- baghdadite (Ca3O9Si2Zr): HSEsol V/N 12.8 Å³ per atom; vs observed: volume = 13.05 Å³/atom (diffraction)
- defect chalcopyrite ZnGa2Se4 in I-4: r2SCAN-L V/N 24.4 Å³ per atom
- Cs2Sb in Pnma: rVV10 V/N 48.4 Å³ per atom; vs observed: volume = 46.27 Å³/atom (diffraction)
- Ruddlesden-Popper Ba3S7Zr2 in P42/mnm: vdW-DF3-opt2 V/N 26.4 Å³ per atom; vs observed: volume = 26.32 Å³/atom (153 K, diffraction)
- c-Hf3N4: SCAN V/N 10.6 Å³ per atom; vs observed: volume = 10.75 Å³/atom (diffraction)
- cubic Laves phase Co2Sc: PBE0 V/N 14.9 Å³ per atom; vs observed: volume = 13.63 Å³/atom (diffraction)
- AgBiCl6Cs2 double perovskite: r2SCAN0 V/N 31.5 Å³ per atom; vs observed: volume = 31.43 Å³/atom (293 K, diffraction)
- 1T-S2Zr: DFT (PBEsol) V/N 22.4 Å³ per atom
- zinc blende CdTe in F-43m: DFT (LDA) V/N 32.9 Å³ per atom; vs observed: volume = 34.01 Å³/atom (diffraction)
- MnV2O4 in Fd-3m: revPBE+D3 (remark: D3 may have made this false) V/N 10.6 Å³ per atom; vs observed: volume = 11.04 Å³/atom (diffraction)
- pyrochlore La2Hf2O7 in Fd-3m: vdW-DF2 V/N 15.2 Å³ per atom
- cubic GaSe8V4: revPBE V/N 21.2 Å³ per atom; vs observed: volume = 20.02 Å³/atom (diffraction)